First-principles data

When ZnBe(SeCN)4 (space group I-4) is calculated with r²SCAN, the electronic permittivity is 3.43, the lowest optical vibration at Γ is 53 cm⁻¹ and the highest vibration at Γ, with the longitudinal shift is 2234 cm⁻¹.
We ran PBE, from the optical spectrum on Cu3Mg2Zn (space group R-3m, #166) (wavelength: 633, thickness: 10) and found that its plasma energy of the free electrons is 7.45 eV.
When Bi2Nb5 (space group I4/mmm, #139) is calculated with linear response in PBEsol, the electron-phonon coupling λ is 0.61.
When Rh6PbBiAs3 (space group P-6m2) is calculated with the learned potential PET-MAD, at its own relaxed structure and not DFT's, the volume, as a learned potential alone relaxes it is 16.72 Å³ per atom, the formation energy, as a learned potential alone relaxes it is -0.327 eV per atom and the energy above rivals, as a learned potential alone relaxes it is 106 meV per atom.
When Ti2Pd2Al (space group I4/mmm) is calculated with isotropic Eliashberg theory in PBEsol, the superconducting temperature by isotropic Eliashberg theory is 0.2 K.
We ran r²SCAN on H-lanthanum orthoborate (temperature: 300) and found that its share of the heat-carrying phonons' scattering that is by four-phonon collisions at 300 K by the Boltzmann equation in r2SCAN is 19 %.
When AsBiCaSrZn (space group Pnma, #62) is calculated with HSE06, the formation energy is -0.94 eV per atom.
We ran r2SCAN+rVV10 on Ag2IF·H2O (space group P21, #4) and found that its formation energy is -0.90 eV per atom.
We ran r²SCAN on GeS2 (germanium disulphide) (space group I-42d, #122) and found that its formation energy is -0.40 eV per atom. Experimentally, GeS2 (P21/c) has a formation enthalpy of -125 kJ/mol (at 298 K, by fluorine bomb calorimetry).
We ran r2SCAN+rVV10 on sulvanite-type copper tantalum telluride and found that its volume is 25.7 Å³ per atom.
When BIr3Sc (space group Pm-3m, #221) is calculated with r²SCAN, the density is 15.05 g/cm³, the energy above competing phases is 92 meV/atom, the cohesive energy is 7.02 eV/atom and the states at Fermi level is 0.42 per eV per atom.
When defect chalcopyrite Al2HgS4 is calculated with HSE06+D3, the computed least direct gap is 3.38 eV, the density is 4.21 g/cm³ and the energy above competing phases is 45 meV/atom. Experimentally, it has a density of 4.11 g/cm³ (tetragonal, chalcopyrite type, X-ray density).
When Ga12Rb2Se13 (space group P1, #1) is calculated with r2SCAN+rVV10, the net magnetic moment is 0.00 μB per atom.
When Ti2CBr2 (space group P-3m1) is calculated with r2SCAN+rVV10, the least plasma energy over polarisations is 0.25 eV, the share of sunlight that a flat surface absorbs is 60 %, the plasmonic quality −ε1/ε2 at 633 nm is 0.00 and the reflectance at 633 nm is 30 %.
We ran r²SCAN on Pd2S3Tl (space group P-3m1, #164) and found that its static dielectric constant is 23.1.
When BiMg2O6V (space group Cmcm, #63) is calculated with r²SCAN, the static dielectric constant is 12.9.
We ran r²SCAN on Hf2KO6Sb (space group R3m, #160) and found that its volume is 14.6 Å³ per atom.
We ran HSE06 on Br6Rb2SbTl (space group Fm-3m, #225) and found that its volume is 41.9 Å³ per atom.
We ran r²SCAN on GeMnPt (space group P-62m, #189) (remark: the magnetic order is undecided) and found that its net magnetic moment is 0.00 μB per atom. In experiments on GeMnPt (P-62c), the saturation moment per atom is 1.1 μB (powder, 1.8 K, SQUID magnetometry).
We ran r²SCAN on fluorite-type rhodium dihydride and found that its net magnetic moment is 0.00 μB per atom.
When InSbSe2 (space group R-3m, #166) is calculated with r²SCAN, the net magnetic moment is 0.00 μB per atom.
When Ga2O6SnSr (space group R-3, #148) is calculated with a calculation of effective masses (r2SCAN on HSE06's structure, without spin-orbit coupling), the mean hole mass is 4.09 mₑ, the density-of-states mass of the electrons is 0.36 mₑ, the electron mass in the lightest direction is 0.33 mₑ, the electron mass in the heaviest direction is 0.45 mₑ, the electrons' distance to the next band at their edge is 3.44 eV and the density-of-states mass of the holes is 20.59 mₑ.
When Al2C2NO2Sc3 (space group R-3m, #166) is calculated with r²SCAN, the electronic permittivity is 8.27, the lowest optical vibration is 122 cm⁻¹, the highest vibration at Γ, with the longitudinal shift is 778 cm⁻¹, the largest principal refractive index is 2.97 and the largest principal Born charge of Sc is 5.64 e.
When GeO3Sn (space group R-3, #148) is calculated with r²SCAN, the electron mass in the lightest direction is 0.72 mₑ, the electron mass in the heaviest direction is 3.35 mₑ, the density-of-states mass of the electrons is 3.63 mₑ, the electrons' distance to the next band at their edge is 1.39 eV, the electrons' least distance to the next band, among the states near their edge is 1.00 eV and the hole mass in the lightest direction is 0.42 mₑ.